Computed values

Crystal; Space group; System; Theory; Remark; Result; experiment
zinc-blende GaBi; F-43m; (110) surface, 9.0 Å film; DFT (PBEsol); -; ionization energy 4.05 eV; -
InSe (indium monoselenide); -; ultrathin sheet; DFT (PBEsol); -; computed band gap 1.64 eV; -
ordered Mg0.75Zn0.25F2; Immm, No. 71; -; PBEsol+D3(BJ); doubtful: it includes the strain energy of another functional's geometry; formation energy -3.23 eV per atom; -
güggenite (MgCu2O3); -; (100)-oriented surface, 8.1 Å film; MACE-MPA-0 (machine-learned potential); -; surface energy 0.79 J/m²; -
ordered TaMoSe2.5S1.5; -; ultrathin sheet; DFT (PBE); -; density of states within about 0.4 eV of the Fermi level 0.471 states/eV per atom; -
ordered Mg0.25Cd0.75O; Pm-3m, No. 221; -; DFT (PBEsol); doubtful; "shear modulus (Hill average) 59.79 GPa; Young's modulus (Hill average) 157.2 GPa; Poisson's ratio (Hill average) 0.315; longitudinal speed of sound in a polycrystal 5.570 km/s; transverse speed of sound in a polycrystal 2.897 km/s; elastic Debye temperature 417.0 K"; -
ordered Ga0.8Al0.2As0.8Sb0.2; P1, No. 1; neutral antisite antimony on the gallium sublattice (Sb_Ga) (site 1 of 4), 30-atom cell; DFT (PBEsol); -; "mean outward shift of the defect site's first shell of neighbours 0.263 Å; largest shift of a host atom 0.392 Å"; -
Ca2CuO3 (dicalcium cuprate); Immm, No. 71; -; DFT (PBEsol); -; computed band gap 0.00 eV; band gap = 1.7 eV (electron spectroscopy)
TiAl2; Cmmm; (100) surface, 7.9 Å film; PET-OMAD-S (machine-learned potential); -; surface energy 1.84 J/m²; -
CoNiAl2 (001) surface; P2_1, No. 4; 13.7 Å film; DFT (PBEsol); -; work function 4.53 eV; -
ordered PbZr0.5Ti0.5O3; P4mm, No. 99; -; r2SCAN meta-GGA; -; volume 13.7 Å³ per atom; -
ordered In0.75Ga0.25S; Pm, No. 6; -; PBE+D3; -; hole mass (harmonic mean over directions) 0.281 m_e; -
ordered In0.5Ga0.5S; P6_3mc, No. 186; ultrathin sheet, 1 layer; r²SCAN+D4; doubtful; electron affinity 4.39 eV; -
NiCuAl3; P-3m1, No. 164; -; DFT (PBEsol); -; "density of states within about 0.2 eV of the Fermi level 0.187 states/eV per atom; shear modulus (Hill average) 86.38 GPa; Young's modulus (Hill average) 211.7 GPa; elastic constant C11 234.2 GPa; elastic constant C12 84.11 GPa; elastic constant C13 56.47 GPa"; -
Ge3N4; P31c; neutral N vacancy (site 2 of 4), 28-atom cell, N-rich; DFT (PBEsol); -; formation energy 2.83 eV; -
InS (indium monosulfide); P6_3/mmc, No. 194; ultrathin sheet, 1 layer; HSE06@PBE; -; electron affinity 4.26 eV; -